DFT results

Q: What does r²SCAN give for rubidium stannate (space group Cmcm, #63)?
A: The formation energy is -1.8 eV/atom.

Task: estimate the r²SCAN result for Ti₂FeCoSb₂ (space group R3m, #160).
Answer: formation energy -0.5 eV/atom

Q: What does r²SCAN give for YPdPb (space group F-43m)?
A: The formation energy is -0.8 eV/atom.

Q: What does r²SCAN give for YHf₂N₃ (space group P6₃/mmc, #194)?
A: The formation energy is -1.8 eV/atom.

Q: What does r²SCAN give for Sr₇W₄O₁₉ (space group C2/m, #12)?
A: The formation energy is -3.0 eV/atom.

Task: estimate the r2SCAN+rVV10 result for AuInSe₂ (space group C2/m, #12).
Answer: formation energy -0.4 eV/atom

Q: What does r²SCAN give for Rb₂SiSb₂ (space group Ibam, #72)?
A: The formation energy is -0.4 eV/atom.

Task: estimate the r²SCAN result for TiP₂S₆ (space group Fdd2, #43).
Answer: formation energy -0.7 eV/atom

Q: What does r²SCAN give for Fe₆Ga₂Al (space group P3̄m1, #164)?
A: The formation energy is -0.2 eV/atom.

Q: What does r²SCAN give for V₁₅AuC₈ (space group Cm, #8)?
A: The formation energy is -0.4 eV/atom.

In the lab, RuTe2 (pyrite type, Pa-3) shows a formation enthalpy of -179 kJ/mol (298 K).
Task: estimate the r²SCAN result for marcasite-type ruthenium ditelluride (space group Pnnm, #58).
Answer: formation energy -0.4 eV/atom

When ScSb (Fm-3m) is measured, the formation enthalpy is -224 kJ/mol (298 K, direct synthesis calorimetry).
Q: What does r²SCAN give for rock-salt ScSb (space group Fm-3m) (no spin)?
A: The formation energy is -1.1 eV/atom.

Q: What does r2SCAN+U give for Li4Ni3Ti3Sb2O16 (space group P1)?
A: The formation energy is -2.3 eV/atom.

Q: What does r²SCAN give for Pd₅PbSb (space group P4/mmm, #123)?
A: The formation energy is -0.4 eV/atom.

Task: estimate the optB88-vdW result for zirconium tritelluride (space group P2₁/m, #11).
Answer: formation energy -0.7 eV/atom

Q: What does r²SCAN give for Sm2AlGe3 (space group Pnma)?
A: The formation energy is -0.7 eV/atom.

Task: estimate the r²SCAN result for ScAuGe (space group P63mc).
Answer: formation energy -0.8 eV/atom

Task: estimate the r²SCAN result for SrNd₂BeO₅ (space group Pna2₁, #33).
Answer: formation energy -3.4 eV/atom

Task: estimate the r²SCAN result for Mg₅Ag₃ (space group I4/mcm, #140).
Answer: formation energy -0.2 eV/atom

Task: estimate the r²SCAN result for PdAsTe (space group P2₁3, #198).
Answer: formation energy -0.3 eV/atom

Q: What does r2SCAN+rVV10 give for Cs₄CaCl₆ (space group R3̄c, #167)?
A: The formation energy is -2.5 eV/atom.

Task: estimate the r2SCANh result for wurtz-stannite copper zinc silicon sulfide.
Answer: formation energy -0.7 eV/atom

Task: estimate the r²SCAN result for TaRh₇ (space group Fm3̄m, #225).
Answer: formation energy -0.3 eV/atom

Q: What does r²SCAN give for LaMg₄Ir (space group P3₂21, #154)?
A: The formation energy is -0.3 eV/atom.

Q: What does r2SCAN+rVV10 give for Ba₂GeSe₄ (space group Pnma, #62)?
A: The formation energy is -1.6 eV/atom.

Task: estimate the r²SCAN result for BaMg4Si3 (space group P4/mmm).
Answer: formation energy -0.3 eV/atom

Task: estimate the r²SCAN result for Mg₄Ag₃Tl (space group P4/mmm, #123).
Answer: formation energy -0.2 eV/atom

Task: estimate the HSE06 result for Y₂Ga₃Al₃(BO₃)₈ (space group P1, #1).
Answer: formation energy -2.7 eV/atom

Q: What does r2SCAN+rVV10 give for K₂TiTeS₂ (space group Cmcm, #63)?
A: The formation energy is -1.5 eV/atom.

Task: estimate the r2SCANh result for La12Sb3AsO28 (space group C2/m).
Answer: formation energy -3.1 eV/atom

Q: What does r2SCAN+rVV10 give for BaCuBr₃ (space group P2₁/c, #14)?
A: The formation energy is -1.7 eV/atom.

Q: What does r2SCAN+rVV10 give for CdZn₃Se₄ (space group P4̄3m, #215)?
A: The formation energy is -0.8 eV/atom.